Computed values

Within r2SCAN+U+rVV10, TiO(NO3)2 in Imm2 is found to have a ΔEf of -1.05 eV atom⁻¹.
Within r2SCAN+rVV10, NaSr2Zr4Zn12 in R3m is found to have a magnetization M of 0.00 μB/atom.
V8C3O in P2 was studied in r2SCAN, where its magnetization M equals 0.00 μB/atom.
The (10-14) facet of ScWC2 in R-3m was studied in RPBE, where its DFT-RPBE adsorption energy E_ads of H equals -0.39 eV.
Measurements on TiAu2 (I4/mmm) find a volume of 16.74 Å³/atom (diffraction). Within r2SCAN, TiAu2 in I4/mmm is found to have a mean atomic volume of 16.9 A^3/atom.
Within HSE06 with spin-orbit coupling, PbHfS3 in Pnma is found to have an Eg,dir − Eg (HSE06+SOC) of 0.15 eV and a spin–orbit lowering of the HSE06 gap Eg of 0.16 eV.
HgAl2SiAs4 in I-4 was studied in r2SCAN+rVV10, where its ΔEf equals -0.29 eV atom⁻¹.
Within r2SCAN, the (011) facet of Pb4PtIr3O14 in C2/m is found to have a surface energy γ of 1.09 J/m2.
Cs6RbSiAs7S15 in P1 was studied in HSE06, where its calculated direct gap Eg^dir equals 2.80 eV.
Within r2SCAN, Ti4Ge4AsTe3 in P4mm is found to have a mean atomic volume of 18.7 A^3/atom.
Within r2SCAN+rVV10, the (116) facet of TiZnSb2 in I-42d (remark: may be polar) is found to have a surface energy γ of 0.33 J/m2.
Ag5Pb3Zn8In(AsO4)12 in C2 was studied in r2SCAN, where its ΔEf equals -1.29 eV atom⁻¹.
Within PBEsol, LaSc18Hf5N24 in I4/mmm is found to have a density ρ of 6.58 g/cm^3, an energy relative to competing phases of 44 meV per atom and a total density of states (TDOS) at EF of 0.13 per eV per atom.
The (110) surface of In3AlN4 in I-42m was studied in r2SCAN+rVV10, where its surface energy γ equals 1.95 J/m2.
Within r2SCAN, Zr10Te11 in P3m1 (no spin) is found to have a ΔEf of -1.01 eV atom⁻¹.
Within PET-MAD, on structures that it relaxed and DFT didn't, the (021) surface of ZrNiH3 in Cmcm (remark: on (021), nearest to Ni) is found to have a H2 dissociation barrier from the adsorbed state, with energies and relaxed structures from a machine-learned interatomic potential of 0.18 eV, a H2 dissociation TS energy from a machine-learning potential on structures it optimized of -0.04 eV and a H2 dissociation final-state energy EFS (adjacent fragments, ML potential energies and geometries) of -0.13 eV.
Within r2SCAN+rVV10, Cs2TeSe4 in C2/m is found to have a calculated direct gap Eg^dir of 1.35 eV.
Within r2SCAN, LaYO2(O2) in Cm is found to have a ΔEf of -3.16 eV atom⁻¹.
Within derived from HSE06, and from the study of self-trapping (r2SCAN, with the carrier's self-interaction removed), with any spin-orbit correction, Mg4HfSn4GeF30 in P1 is found to have a calculated Eg (incl. any SOC shift) − STH level depth of 1.65 eV.
Within r2SCAN, Ba4TaN4 in C2/c is found to have a density ρ of 6.41 g/cm^3 and a crystal binding energy relative to isolated atoms of 4.96 eV atom⁻¹.
Measurements on CaC2 (P-1) find a volume of 16.32 Å³/atom (diffraction). Within HSE06+D3, CaC2 in P6_3/mmc is found to have a mean atomic volume of 18.7 A^3/atom.
Sr5Bi2Sb2 in Cmce was studied in r2SCAN+rVV10, where its shear modulus G equals 18 GPa and its elastic modulus (E) equals 47 GPa.
Within r2SCAN+rVV10, the (011) facet of Na2SbOF5 in Pmn2_1 is found to have a surface energy γ of 0.38 J/m2.
Within G₀W₀@r2SCAN, with the vacuum from r2SCAN, the (010) surface of Bi2Al4O9 in Pbam (remark: about 0.3 eV less on a face of like energy) is found to have an ionisation potential of the most stable crystal face from one-shot GW of 7.11 eV and a one-shot GW electron affinity at the most stable facet of 2.23 eV.